DFT results

At the DFT (PBEsol) level, ordered Cd0.25Hg0.75S (space group I-42m, #121) shows a mean atomic volume of 25.3 Å^3/atom. According to PET-OMat-S (machine-learned potential), WNb2Co (space group R-3m, #166) has a mean atomic volume of 16.1 Å^3/atom. At the DFT (r2SCAN) level, HfPdNiAl (space group P6_3mc, #186) shows an electronic density of states near the Fermi level (within about 0.2 eV) of 0.553 states/eV per atom and a ΔE (vs. P-3m1 phase) of 13.73 meV atom⁻¹. At the evGW@r²SCAN level, CuHg2AlTe4 (space group Pmn2_1, #31) (-2% uniaxial strain parallel to [100]) shows a calculated electronic band gap of 0.59 eV. At the hybrid DFT (HSE06) level, CsNaMnCl4Br2 (space group I-4m2, #119) shows a highest spin moment of any atom of 3.395 μ_B. According to MS2, Cd3SnS3Se (space group P4/mmm) has an electronic density of states near the Fermi level (within about 0.2 eV) of 0.149 states/eV per atom. According to DFT (PBEsol), LiGa3 (space group Pm-3m, #221) has an electronic density of states near the Fermi level (within about 0.4 eV) of 0.305 states/eV per atom and a max. Γ phonon freq. (computed cell) of 317.4 1/cm. At the hybrid DFT (HSE06) level, LuIrAl (space group P-62m, #189) (-3.6% (0001) biaxial strain) shows a calculated electronic band gap of 0.00 eV. According to SCAN+rVV10, PdTe2Br6 (space group P-1, #2) has a me* of 0.80 mₑ. According to MACE-MPA-0 (machine-learned potential), PdRu5Ge3 (space group Amm2, #38) has a Hill shear modulus of 52.70 GPa, a VRH Young's modulus of 146.0 GPa, a Poisson's ratio (Voigt–Reuss–Hill average) of 0.385, a longitudinal wave velocity of the polycrystalline aggregate of 5.222 km/s, a transverse sound velocity vt of the polycrystalline aggregate of 2.257 km/s and a Debye temperature from elastic wave velocities of 309.2 K. At the DFT (PBEsol) level, RbNaCu4Cl4I2 (space group Pm, #6) shows a mean atomic volume of 24.7 Å^3/atom. According to DFT (r2SCAN), Pt5PbP (space group P4/mmm, #123) (-1.2% (110) biaxial strain) has an electronic density of states near the Fermi level (within about 0.2 eV) of 0.347 states/eV per atom, an energy difference ΔE with respect to the unstrained lattice of 5.503 meV atom⁻¹ and an avg. in-plane stress (+ = tension) of -4.488 GPa. According to MEAM (force field), TiPd3 (space group Pmmn) (+1.5% biaxial strain in the (001) plane) has a mean atomic volume of 15.1 Å^3/atom. In experiments on unstrained TiPd3 (Pm-3m), the volume is 13.94 Å³/atom (diffraction). At the DFT (r2SCAN) level, In2Cu2Hf2Se5S (space group Pm, #6) (-3% uniaxial strain parallel to [100]) shows a mean atomic volume of 23.8 Å^3/atom. According to DFT-LDA, K2Ga2As3 (space group P21/c) (+1.5% uniaxial strain along [100]) has a calculated min. direct gap of 0.820 eV. According to DFT (PBEsol), MnAg6Pt2 (space group Immm) (no spin) has a mean atomic volume of 15.6 Å^3/atom.